| crystal | symmetry | system | experimental value | method | remark | result |
|---|---|---|---|---|---|---|
| PtPd$_{2}$Cd | P4/mmm | - | - | LDA | - | DOS within ~0.2 eV of E$_{F}$ 0.885 states/eV per atom; mean Fermi velocity ⟨v$_{F}$⟩ 3.841 10⁵ m/s; shear modulus (VRH average) 51.21 GPa; VRH-averaged elastic modulus E 141.9 GPa; second-order elastic constant C$_{11}$ 249.7 GPa; second-order elastic constant C$_{12}$ 172.1 GPa |
| Na2PbSnCl6 | R3 | - | - | GGA-PBEsol | - | mean electronic dielectric constant ε$_{∞}$ 3.775; directionally averaged long-wavelength refractive index 1.943; Δn (n$_{e}$ − n$_{o}$) -0.001 |
| AuInPd | R-3m | - | - | HSE | - | calculated E$_{g}$ 0.00 eV |
| ZrTe2 | R-3m | - | - | r²SCAN+D3(BJ) | - | lowest zone-center optical phonon frequency (negative if imaginary) 102.1 cm⁻¹ |
| alpha-tin monosulfide | - | - | - | HSE | without LO-TO splitting | highest optical phonon frequency at Γ 299 cm⁻¹ |
| RbCs2TeF | P4/mmm | - | - | r²SCAN | - | average electron effective mass 0.33 m0 |
| ordered Sc$_{0.25}$Ga$_{0.5}$Al$_{0.25}$N | Amm2 | - | - | GW (G0W0@r²SCAN) | - | calculated E$_{g}$ 3.72 eV |
| columbite-type tin dioxide | - | (001) plane strained biaxially by +1.6% | unstrained SnO2 (rutile, P42/mnm): electronic permittivity 3.9, refractive index 2 (approximate) | GGA-PBEsol | doubtful | mean electronic dielectric constant ε$_{∞}$ 4.961; directionally averaged long-wavelength refractive index 2.227 |
| Nb2WMo2 | I4/mmm | - | - | LAK | - | cell volume per atom 17.3 Å3/atom |
| ordered SrS$_{0.25}$Se$_{0.75}$ | P4/mmm | - | - | SevenNet-l3i5 (machine-learned potential) | without LO-TO splitting | highest optical phonon frequency at Γ 203 cm⁻¹ |
| ordered SbSeBr$_{0.25}$Cl$_{0.75}$ | P3m1 | -1.2% strain applied along the [1-100] axis | - | rVV10 | - | lowest zone-center optical phonon frequency (negative if imaginary) 53.26 cm⁻¹ |
| ordered In$_{0.5}$Al$_{0.5}$P$_{0.25}$Sb$_{0.25}$As$_{0.5}$ | Pm | - | - | PET-OMat-S (machine-learned potential) | - | formation energy per atom -0.28 eV/atom |
| TaMo2S5Se | P3m1 | - | - | LDA | - | formation energy per atom -1.06 eV/atom |
| HfVSi$_{2}$O$_{7}$ | C2 | - | - | GGA-PBEsol | - | bulk modulus B 161 GPa |
| Ca$_{2}$PI | R3m | - | - | GGA-PBEsol | - | lowest zone-center optical phonon frequency (negative if imaginary) 60.65 cm⁻¹; mean phonon thermal conductivity κ$_{ph}$ at a temperature of 300 K 2.027 W m⁻¹ K⁻¹; in-plane (⊥ c) lattice thermal conductivity at 300 K 2.481 W m⁻¹ K⁻¹; c-axis phonon thermal conductivity κ$_{ph}$ at T = 300 K 1.120 W m⁻¹ K⁻¹; lattice thermal conductivity (κ$_{xx}$ + κ$_{yy}$ + κ$_{zz}$)/3 at 300 K with one isotope per element 2.035 W m⁻¹ K⁻¹ |
| ZnGaAlSO$_{3}$ | P1 | - | - | HSE | - | average distance between O and its 3 nearest neighbours 1.878 angstrom |
| GaSbSe$_{4}$ | P-42c | - | - | LDA | doubtful: it relaxed to a cell whose proportions differ from the given one's by over 8% | average electron effective mass 0.26 m0 |
| CoRh3As4 | Pm | - | - | r²SCAN+rVV10 | - | formation energy per atom -0.44 eV/atom |
| ScCu$_{5}$ | F-43m | - | - | GGA-PBEsol | - | bulk modulus B 140 GPa |
| Cd5S2SeTe2 | C2/m | - | - | HSE | - | DOS within ~0.2 eV of E$_{F}$ 0.069 states/eV per atom |
| ScTiNO$_{2}$ | I2$_{1}$2$_{1}$2$_{1}$ | - | - | HISS | - | calculated minimum direct energy gap 3.552 eV; hole effective mass (harmonic mean over directions) 0.796 m0 |
| rock-salt zirconium monoxide | Fm-3m | - | volume 12.33 Å³/atom (diffraction) | TM | - | cell volume per atom 12.0 Å3/atom |
| Ga$_{6}$PAs$_{2}$Sb$_{3}$ | P3m1 | same cell size and shape as In$_{6}$PAs$_{2}$Sb$_{3}$ | - | r²SCAN | - | ⟨d$_{NN}$⟩ 2.657 angstrom; average Ga-site bond length (4 nearest neighbors) 2.731 angstrom |
| SrCaBiBr | R3m | - | - | mBEEF | - | average electron effective mass 0.23 m0 |